First-principles data

NaMnAs (P4/nmm), [110]–[001] shear strain: +6.75%
functional: r2SCANh
magnetic moment: 0.00 μB/atom

CeLaTe6, ultrathin sheet, +1% in-plane biaxial strain
functional: DFT-PBEsol
remark: doubtful
magnetic moment: 0.08 μB/atom

HfVO4 (P-4m2), under 20 GPa pressure
functional: rSCAN
magnetic moment: 0.17 μB/atom

sodium ferrite (NaFeO2) (C2/m), biaxially strained by -1% in the (001) plane
functional: DFT (r2SCAN)
magnetic moment: 0.00 μB/atom
observed: unstrained NaFeO2 (R-3m): saturation moment per atom = 1.25 μB (in a saturating field, pulsed-field magnetization to 25 T)

FePdCo2 (I4/mmm)
functional: DFT-PBEsol
magnetic moment: 1.60 μB/atom

TiTaO4 (Cmc21), under 5 GPa pressure
functional: DFT-PBEsol
magnetic moment: 0.17 μB/atom

NdNiAuSi3 (P-6m2)
functional: DFT-PBE
magnetic moment: 0.55 μB/atom

Fe6Co6PtNi (P4mm), at 8 GPa
functional: DFT (r2SCAN)
magnetic moment: 2.12 μB/atom